As measured, unstrained Fe2InO4 ((1,1)-type, R-3m) has a = 3.33 Å. rhombohedral iron indium oxide Fe<sub>2</sub>InO<sub>4</sub> (space group R-3m, rhombohedral) (+3% biaxial strain in the (0001) plane) was studied in DFT-PBEsol, where its a-axis length equals 3.469 Å, its c equals 24.52 Å, its volumetric mass density equals 5.663 g/cc, its average nearest-neighbor distance equals 2.017 Å, its distance from iron to the closest atom in its first coordination shell equals 1.968 Å and its longest Fe bond length in the first coordination shell equals 2.111 Å. In experiments on Sn3PO4F3 (R3), the optical gap is 4.31 eV (at room temperature, by diffuse reflectance, on a powder). rhombohedral Sn<sub>3</sub>PO<sub>4</sub>F<sub>3</sub> (space group R3, rhombohedral) (+1% biaxial strain in the (0001) plane) was studied in DFT-PBEsol, where its computed E<sub>g</sub> (direct) equals 3.916 eV. Within DFT-PBE, tetragonal sodium tetrathiostannate (Na<sub>4</sub>SnS<sub>4</sub>) (space group P-42<sub>1</sub>c, tetragonal) (-1% uniaxial strain along [110]) is found to have a mean strain normal to the load axis of 0.185 %. Within DFT-PBE, cubic AsTe (space group Fm-3m, cubic) (+0.8% uniaxial strain along [111]) is found to have an E<sub>strain</sub> of 0.032 meV atom⁻¹ and a σ (uniaxial, tension positive) of 0.218 GPa. orthorhombic NaB<sub>2</sub>VO<sub>6</sub> (space group Pmn2<sub>1</sub>, orthorhombic) was studied in PBE+U, where its a-axis length equals 7.359 Å, its length of lattice vector b equals 4.590 Å and its c equals 8.077 Å. tetragonal ordered W<sub>0.875</sub>Mo<sub>0.125</sub> (space group P-4m2, tetragonal) (-1.6% uniaxial strain along [001]) was studied in EAM (force field), where its E<sub>strain</sub> equals 5.986 meV atom⁻¹ and its σ (uniaxial, tension positive) equals -7.256 GPa. tetragonal ordered Ba<sub>0.5</sub>Sr<sub>0.5</sub>HfO<sub>3</sub> (space group P4/mmm, tetragonal) (at 6 GPa) was studied in DFT-PBE, where its mean atomic volume equals 14.0 A^3/atom. monoclinic TiGeSi (space group C2/c, monoclinic) (+0.5% uniaxial strain along [100]) was studied in DFT-PBE, where its density of electronic states g(E) within roughly 0.2 eV on either side of the Fermi level equals 0.368 states/eV per atom, its E<sub>strain</sub> equals 0.233 meV atom⁻¹ and its σ (uniaxial, tension positive) equals 1.172 GPa. PbAl2HfO6 (space group I-42m) (at 5 GPa) was studied in DFT-PBEsol, where its a-axis length equals 5.167 Å, its c equals 7.555 Å, its volumetric mass density equals 8.818 g/cc, its average nearest-neighbor distance equals 1.983 Å, its distance from oxygen to the closest atom in its first coordination shell equals 1.889 Å and its longest O bond length in the first coordination shell equals 2.103 Å. When unstrained Ge (diamond type, Fd-3m) is measured, the highest zone-centre phonon is 301 cm⁻¹ (Raman scattering). Within optB88-vdW, 4H-germanium (space group P6<sub>3</sub>/mmc, hexagonal) (+2.25% biaxial strain in the (10-10) plane) (remark: without LO-TO splitting) is found to have a highest optical phonon frequency at Γ of 261 cm⁻¹. CoAg2Al3 (space group P3m1) (no spin) was studied in BLYP, where its density of electronic states g(E) within roughly 0.4 eV on either side of the Fermi level equals 0.585 states/eV per atom. Within Tersoff (force field), trigonal ordered Ge<sub>0.625</sub>Si<sub>0.375</sub> (space group P3m1, trigonal) is found to have a mean atomic volume of 21.6 A^3/atom. A two-dimensional (2D) nanosheet of ordered ZrS<sub>0.5</sub>SeTe<sub>0.5</sub> (+1% biaxial strain in its plane) was studied in DFT-PBE (remark: doubtful), where its density of electronic states g(E) within roughly 0.2 eV on either side of the Fermi level equals 0.103 states/eV per atom. Within DFT-PBEsol, FeNi2O3 (space group P-3m1) (remark: not the ground state; doubtful) is found to have a density of electronic states g(E) within roughly 0.2 eV on either side of the Fermi level of 0.998 states/eV per atom and an electron spin polarization in an energy window around E<sub>F</sub> of -36.63 %. As measured, FeV (Pm-3m) has a saturation moment per atom of 0.41 μB (saturation magnetisation). CsCl-type FeV was studied in DFT (LDA), where its net magnetization equals 0.33 Bohr magnetons per atom. Within DFT-r2SCAN, hexagonal titanium vanadium germanide Ti<sub>3</sub>V<sub>2</sub>Ge<sub>3</sub> (space group P6<sub>3</sub>/mcm, hexagonal) (+0.8% uniaxial strain along [0001]) is found to have an a-axis length of 7.423 Å, a c of 5.073 Å, a volumetric mass density of 6.357 g/cc, an average nearest-neighbor distance of 2.555 Å, a distance from vanadium to the closest atom in its first coordination shell of 2.536 Å and a longest V bond length in the first coordination shell of 2.612 Å.